[r2SCAN] Ba2ZrHfO6 (space group Fm-3m, cubic): volume = 14.7 Å³ per atom
[PET-OMAD-S (machine-learned potential)] Ag3AsSe3 (space group R3c): volume = 22.2 Å³ per atom; vs experiment: volume = 23.06 Å³/atom (diffraction)
[rev-vdW-DF2] ordered Ta0.5Nb0.5Ru (space group P4/mmm, tetragonal), -1.6% (001) biaxial strain: density of states within about 0.2 eV of the Fermi level = 0.824 states/eV per atom, mean Fermi velocity = 4.249 10⁵ m/s
[PBE] TiMoCN (space group R3m, rhombohedral): density of states within about 0.2 eV of the Fermi level = 0.401 states/eV per atom, mean Fermi velocity = 5.137 10⁵ m/s
[EAM (force field)] CuAl7 (space group C2/m), at 3 GPa: volume = 15.5 Å³ per atom
[r2SCAN] Sc3YAl2N6 (space group Cm): formation energy = -1.76 eV per atom
[PBEsol] Cd4SSe2Te (space group Pm, monoclinic): volume = 28.6 Å³ per atom
[PBEsol] InAl3N4 (space group Cm), -1% uniaxial strain along [001] (remark: doubtful): hole mass (harmonic mean over directions) = 0.879 m_e
[PET-OMAD-S (machine-learned potential)] ordered Zr0.5Ti0.5N (space group P3m1, trigonal): volume = 10.5 Å³ per atom
[PBE] Ti2PtPdSi4 (space group Pm), +1% uniaxial strain along [010]: density of states within about 0.2 eV of the Fermi level = 0.442 states/eV per atom, energy relative to the unstrained cell = 0.348 meV/atom, uniaxial stress, positive in tension = 0.780 GPa
[PBEsol] Pb2SnSe3 (space group Immm): lowest optical phonon at the zone centre (negative if imaginary) = 11.51 cm⁻¹
[PBEsol] ordered Sc0.6In0.4N (space group R-3m, rhombohedral), uniaxial strain ∥ [0001]: -3.6%: electron effective mass = 0.64 electron masses